Calculated properties

We ran PBE+U on orthorhombic Fe6Sr4TeO16 (space group Fmm2, orthorhombic) and found that its ΔEf is -2.13 eV atom⁻¹. We ran PBEsol on cubic BiAlO3 and found that its ΔEf is -2.08 eV atom⁻¹. When trigonal SnIn2Ag9 (space group P-3m1, trigonal) is calculated with PET-OMat-S (machine-learned potential), the ΔEf is -0.03 eV atom⁻¹. When rhombohedral MgSnSe2 (space group R-3m, rhombohedral) is calculated with PBEsol, the ΔEf is -0.80 eV atom⁻¹. When tetragonal Ti2HfSr3O9 (space group P4/mmm, tetragonal) is calculated with PBE, the ΔEf is -3.22 eV atom⁻¹. We ran PBEsol on a 2D sheet of WTeSe and found that its ΔEf is -0.32 eV atom⁻¹. When BaSrNb2O6 (space group P4/mmm) is calculated with PBEsol, the ΔEf is -2.95 eV atom⁻¹. When rhombohedral PtZr3S8 (space group R-3m, rhombohedral) is calculated with RPBE (remark: doubtful: it includes the strain energy of another functional's geometry), the ΔEf is -1.12 eV atom⁻¹. When trigonal Cu6SeS5 (space group P3m1, trigonal) is calculated with PBE, the ΔEf is -0.19 eV atom⁻¹. As measured, Pt2Al (Pmma) has a formation enthalpy of -264 kJ/mol (quoted from the de Boer 1988 and Pretorius 1991 compilations). We ran LDA on Pt2Al (space group P63/mmc) (remark: doubtful: it includes the strain energy of another functional's geometry) and found that its ΔEf is -0.82 eV atom⁻¹. We ran PBE+D3(BJ) on trigonal NbSTe (space group P3m1, trigonal) (P3m1 order with 20% unlike pairs) and found that its ΔEf is -0.79 eV atom⁻¹. When rhombohedral In3Pt2Sc (space group R3m, rhombohedral) is calculated with WC, the ΔEf is -0.64 eV atom⁻¹. We ran PBE+D3(BJ) on LiAlNCl (space group R3m) and found that its ΔEf is -1.33 eV atom⁻¹. We ran PBEsol on trigonal MoV3Ti2N6 (space group P3m1, trigonal) (remark: doubtful: it includes the strain energy of another functional's geometry) and found that its ΔEf is -1.29 eV atom⁻¹. We ran AM05 on cubic BiAgLi2 (space group F-43m, cubic) and found that its ΔEf is -0.35 eV atom⁻¹. We ran rSCAN on trigonal Ga5YN6 (space group P-3m1, trigonal) (remark: doubtful: it includes the strain energy of another functional's geometry) and found that its ΔEf is -0.41 eV atom⁻¹.